| Compound | Symmetry | Case | Method | Remark | Result | measured |
|---|---|---|---|---|---|---|
| La2YMn4Sn4 | #71 | P = 2 GPa | HISS | not the ground state | average volume per atom 24 Å3/atom | - |
| Na2Ge4O9 | #29 | - | SevenNet-0 (machine-learned potential) | - | average volume per atom 13 Å3/atom | Na2Ge4O9 (P-3c1): volume = 11.96 Å³/atom (295 K, diffraction) |
| NaBa3Ta2O9 | P-3m1 | - | HSE06 | - | calculated bandgap energy 0.0 eV | - |
| Ru2CoAgAl6 | #38 | P = 15 GPa | HSE06 | - | average volume per atom 13 Å3/atom | - |
| MnCr6Al6 | Immm | - | PBEsol | - | calculated bandgap energy 0.0 eV | - |
| LaCu | P63/mmc | - | SevenNet-l3i5 (machine-learned potential) | doubtful: it relaxed to a cell whose proportions differ from the given one's by over 8% | E_f -0.2 eV per atom | - |
| SiI3 | R-3 | - | vdW-DF2 | - | effective mass of electrons 1.15 m₀ | - |
| LiTiPt2 | #123 | - | MACE-MPA-0 (machine-learned potential) | - | E_f -0.9 eV per atom | - |
| Ti2Pd3NiGe3 | #38 | biaxial ε_∥ = +1.5%, (001) plane | r2SCAN | - | average volume per atom 15 Å3/atom | - |
| Cs2MgSi | #63 | - | r2SCAN | - | effective mass of electrons 0.45 m₀ | - |
| Li3NbSeTe3 | #160 | - | PBEsol | - | average volume per atom 33 Å3/atom | - |
| AgAu5In2 | Pmm2 | - | MACE-MPA-0 (machine-learned potential) | without LO-TO splitting | top zone-centre optical mode 130 cm^-1 | - |